First-principles data

| crystal | space group | system | method | result | expt. |
|---|---|---|---|---|---|
| niobium oxide dibromide (NbOBr2) | #2 | - | r2SCAN+D3(BJ) | unit-cell edge length a 3.871 angstrom; length of lattice vector b 7.016 angstrom; unit-cell edge length c 7.245 angstrom; density ρ 4.877 g/cm^3; mean nearest-neighbor separation 2.227 angstrom; average interlayer spacing 6.739 angstrom | - |
| MgHgZn2S4 | #121 | - | DFT-r2SCAN | unit-cell edge length a 5.545 angstrom; unit-cell edge length c 11.33 angstrom | - |
| CaAu2In2 | - | thin film exposing the (100) face, ~9 Å thick, indexed on the ordered crystal's axes | DFT-PBEsol | unit-cell edge length a 4.311 angstrom; length of lattice vector b 12.47 angstrom; mean nearest-neighbor separation 2.799 angstrom; vertical height h between the lowest and highest atoms 7.006 angstrom | - |
| wolframite-type MgMoO4 | P2/c | P substituting for Mg, 1 in 4 | DFT-HSE06 | unit-cell edge length a 4.630 angstrom; length of lattice vector b 5.848 angstrom; unit-cell edge length c 4.884 angstrom; mean distance between the dopant and its 6 nearest neighbours 1.959 angstrom; ΔV_atom/V_atom 1.548 % | - |
| NaYPO4F | C2/m | Sc substituting for Y, 1 in 4 | DFT-r2SCAN | unit-cell edge length a 8.835 angstrom; length of lattice vector b 6.870 angstrom; unit-cell edge length c 6.430 angstrom; mean distance between the dopant and its 8 nearest neighbours 2.245 angstrom; ΔV_atom/V_atom -2.625 % | - |
| TaIrCu4 | F-43m | - | DFT-r2SCAN | unit-cell edge length a 6.704 angstrom; density ρ 13.83 g/cm^3; mean nearest-neighbor separation 2.502 angstrom; average nearest-neighbor distance around Cu (CN = 6) 2.370 angstrom | - |
| MgIn2GeO6 | R3 | P substituting for O (site 2 of 2), 1 in 24 | DFT-HSE06 | unit-cell edge length a 5.311 angstrom; unit-cell edge length c 14.08 angstrom; mean distance between the dopant and its 4 nearest neighbours 2.388 angstrom; ΔV_atom/V_atom 4.370 % | - |
| full-Heusler Co2FeAl | - | - | DFT-PBEsol | unit-cell edge length a 5.625 angstrom | a = 5.731 Å (polycrystal, XRD) |
| IrCo2Ga | #216 | - | DFT-PBEsol | unit-cell edge length a 5.806 angstrom | - |
| Cs2GeSe4 | P-1 | - | DFT-r2SCAN | unit-cell edge length a 7.744 angstrom; length of lattice vector b 8.660 angstrom; unit-cell edge length c 9.814 angstrom | - |
| CoFe | #164 | Au-for-Co substitution (site 2 of 3), sublattice concentration 1/18 | DFT-r2SCAN | unit-cell edge length a 4.034 angstrom; unit-cell edge length c 9.880 angstrom; mean distance between the dopant and its 14 nearest neighbours 2.684 angstrom; ΔV_atom/V_atom 1.903 % | - |
| Si7C | #6 | As-for-Si substitution (site 2 of 7), sublattice concentration 1/28 | DFT-r2SCAN | unit-cell edge length a 6.033 angstrom; length of lattice vector b 3.666 angstrom; unit-cell edge length c 6.310 angstrom; average nearest-neighbor distance at the doped site 2.050 angstrom; ΔV_atom/V_atom 0.632 % | - |
| Pt5NiAs | Pmmm | Sn substituting for As, 1 in 4 | DFT-PBEsol | unit-cell edge length a 3.837 angstrom; length of lattice vector b 3.846 angstrom; unit-cell edge length c 7.340 angstrom; mean distance between the dopant and its 8 nearest neighbours 2.647 angstrom; ΔV_atom/V_atom 1.887 % | - |
| Hg7Se2Te5 | #8 | - | DFT-r2SCAN | unit-cell edge length a 7.924 angstrom; length of lattice vector b 4.575 angstrom; unit-cell edge length c 26.22 angstrom | - |
| AuBiAs | #198 | - | DFT-r2SCAN | unit-cell edge length a 6.610 angstrom | - |
| Zn3GeTe2F6 | #5 | - | DFT-HSE06 | unit-cell edge length a 13.14 angstrom; length of lattice vector b 7.060 angstrom; unit-cell edge length c 4.580 angstrom | - |
| Ga5AlAs4Sb2 | #25 | P-for-Sb substitution (next to 2 Al and 2 Ga), P doping level: 25% | DFT-HSE06 | unit-cell edge length a 4.092 angstrom; length of lattice vector b 4.093 angstrom; mean distance between the dopant and its 4 nearest neighbours 2.401 angstrom; ΔV_atom/V_atom -3.021 % | - |
| Ta3Ti2VC6 | #2 | Hf-for-Ta substitution (site 2 of 2), sublattice concentration 1/6 | DFT-r2SCAN | unit-cell edge length a 3.111 angstrom; length of lattice vector b 5.356 angstrom; unit-cell edge length c 8.197 angstrom; mean distance between the dopant and its 6 nearest neighbours 2.236 angstrom; ΔV_atom/V_atom 0.919 % | - |
| Hf4SnS7Se3 | P3m1 | Bi substituting for Hf (site 3 of 4), 1 in 12 | r2SCAN+D3(BJ) | unit-cell edge length a 3.694 angstrom; unit-cell edge length c 29.99 angstrom; mean distance between the dopant and its 6 nearest neighbours 2.717 angstrom; ΔV_atom/V_atom 1.031 % | - |
| pyrite-type cobalt phosphosulfide | - | As-for-S substitution, sublattice concentration 1/8 | DFT-r2SCAN | unit-cell edge length a 5.427 angstrom; mean distance between the dopant and its 4 nearest neighbours 2.304 angstrom; ΔV_atom/V_atom 1.222 % | - |
| Sr2Au6Ga3 | #167 | - | DFT-r2SCAN | unit-cell edge length a 8.496 angstrom; unit-cell edge length c 21.86 angstrom | - |
| Ta4GaTe4Se4 | F-43m | Pb substituting for Ga, 1 in 4 | DFT-r2SCAN | unit-cell edge length a 11.03 angstrom; mean distance between the dopant and its 4 nearest neighbours 2.810 angstrom; ΔV_atom/V_atom 1.850 % | - |
| lautite (CuAsS) | Pnma | P substituting for As, 1 in 16 | DFT-r2SCAN | unit-cell edge length a 11.32 angstrom; length of lattice vector b 3.759 angstrom; unit-cell edge length c 5.399 angstrom; mean distance between the dopant and its 4 nearest neighbours 2.298 angstrom; ΔV_atom/V_atom -0.631 % | - |
| MgScPt | - | thin film exposing the (001) face, ~8 Å thick, indexed on the ordered crystal's axes | DFT-PBEsol | unit-cell edge length a 4.092 angstrom; length of lattice vector b 6.602 angstrom; mean nearest-neighbor separation 2.632 angstrom; vertical height h between the lowest and highest atoms 6.657 angstrom | - |